Calculated properties

PtTa in Pm-3m by r2SCAN => formation energy from the elements -0.31 eV atom⁻¹
Ag2CoS4Sn in I-4 by PET-OMat-S (machine-learned potential) => formation energy from the elements -0.25 eV atom⁻¹
F6GaTl in R-3 by PBEsol => formation energy from the elements -2.20 eV atom⁻¹
AlCo2Fe in P4/mmm by PBEsol => formation energy from the elements -0.32 eV atom⁻¹ [expt.: AlCo2Fe (alloy, Pm-3m): formation enthalpy = -90 kJ/mol (298 K, high-temperature direct synthesis calorimetry)]
CoFe8Ni in P3m1 by rMS-RPBEl (remark: doubtful: it includes the strain energy of another functional's geometry) => formation energy from the elements 0.13 eV atom⁻¹
As3B7Sb4 in R3 by PET-MAD-S 1.6 (machine-learned potential) => formation energy from the elements 0.16 eV atom⁻¹
CoHf5Zn4 in P4/mmm by HSE06 => formation energy from the elements -0.14 eV atom⁻¹
Hf2In4O12W in P1 by r2SCAN => formation energy from the elements -2.43 eV atom⁻¹